Crystal; Symmetry; Case; Theory; Remark; Result; expt.
Co2ZrGe2; #139; -; LDA (VWN); -; density of states within about 0.2 eV of the Fermi energy 0.670 states/eV per atom; -
MgZn3Te4; R3m; -; B1WC; -; calculated minimum direct band gap 2.132 eV; MgZn3Te4 (alloy, F-43m): band gap 2.4 eV (UV-vis-NIR transmittance)
GeSi2; #141; +1.6% biaxial strain in the (001) plane; GFN1-xTB (tight binding); -; mean atomic volume 23.2 Å3/atom; -
Lu4N2S2Se; C2/m; -; DFT-PBEsol; -; enthalpy of formation -1.91 eV per atom; -
CaZn2Ga4; I4/mmm; -; DFT (r2SCAN); -; enthalpy of formation -0.20 eV per atom; -
In2SnTeO8; Cmmm; at 4 GPa; hybrid DFT (HSE06); -; mean atomic volume 12.1 Å3/atom; -
B2NP; #122; at 6 GPa; M08-SO; -; calculated minimum direct band gap 5.856 eV; -
YCuTe2O8; #2; on the lattice of YCuW2O8; DFT (r2SCAN); -; density of states within about 0.4 eV of the Fermi energy 0.200 states/eV per atom; -
chalcopyrite ZnSiP2; #122; at 10 GPa; hybrid DFT (HSE06); -; calculated minimum direct band gap 1.817 eV; ZnSiP2 (I-42d) at ambient pressure: smallest direct gap 2.96 eV (298 K)
MoSiC2; #156; -; DFT (LDA); -; density of states within about 0.2 eV of the Fermi energy 0.418 states/eV per atom; -
NaSrAs; F-43m; on the lattice of NaSrP; hybrid DFT (HSE06); -; calculated minimum direct band gap 2.440 eV; -
Rb2AuCl; Cmcm; +1.2% uniaxial strain along [010]; PET-OMAD-S (machine-learned potential); -; lowest optical-branch frequency at the BZ center (negative for an imaginary mode) 21.42 cm⁻¹; -
In4SnO8; C2/m; -1.6% uniaxial strain along [001]; DFT (r2SCAN); -; "energy relative to the unstrained structure 1.196 meV per atom; uniaxial stress (tension positive) -1.678 GPa"; -
SnGe2C; R3m; at 2 GPa; vdW-DF-cx; -; mean atomic volume 19.3 Å3/atom; -
Sc2CrAuC; #123; at 4 GPa; PBEsol+DMFT; -; "max. long-lived d moment (PM state) 2.085 Bohr magnetons; maximum equal-time d-shell moment 2.685 Bohr magnetons"; -
In2GaAlS4; I-4; -; DFT (LDA); -; hole eff. mass (directional harmonic avg.) 0.455 m₀; -
SnGe7C2; #119; +2% biaxial strain in the (100) plane, other dimensions held; DFT (r2SCAN); without LO-TO splitting; ω_max(Γ) 494 cm⁻¹; -
W; #229; -; DFT-PBEsol; -; "density of states within about 0.2 eV of the Fermi energy 0.461 states/eV per atom; average band velocity magnitude at E_F 8.213 10⁵ m/s; unscreened plasma energy averaged over polarisation directions 7.790 eV; directionally averaged resistivity–mean free path product 7.889 10⁻¹⁶ Ω m²"; "plasma energy 6.4 eV; W (Im-3m): product of resistivity and mean free path 10.1 10⁻¹⁶ Ω m² (film, by Fuchs' model, Fuchs-Sondheimer fit of resistivity against thickness)"
Mg6La4CuAg; #42; -; DFT (LDA); -; density of states within about 0.4 eV of the Fermi energy 0.883 states/eV per atom; -
LaPtGe; #43; -; optB86b-vdW; -; density of states within about 0.4 eV of the Fermi energy 0.676 states/eV per atom; -
ZrCo2Si2; #139; -; LAK; doubtful: it includes the strain energy of another functional's geometry; enthalpy of formation -0.59 eV per atom; -
IrRuGe4; #123; -; hybrid DFT (HSE06); -; mean atomic volume 16.9 Å3/atom; -
TiV4W; #216; +1% biaxial strain in the (001) plane; DFT-PBEsol; -; lowest optical-branch frequency at the BZ center (negative for an imaginary mode) 153.5 cm⁻¹; -
Ga5BP6; Pmm2; -; DFT (r2SCAN); -; "lowest optical-branch frequency at the BZ center (negative for an imaginary mode) 83.14 cm⁻¹; average lattice thermal conductivity at room temperature 35.38 W/m-K; κ_l,avg (300 K, no isotope scattering) 36.89 W/m-K"; -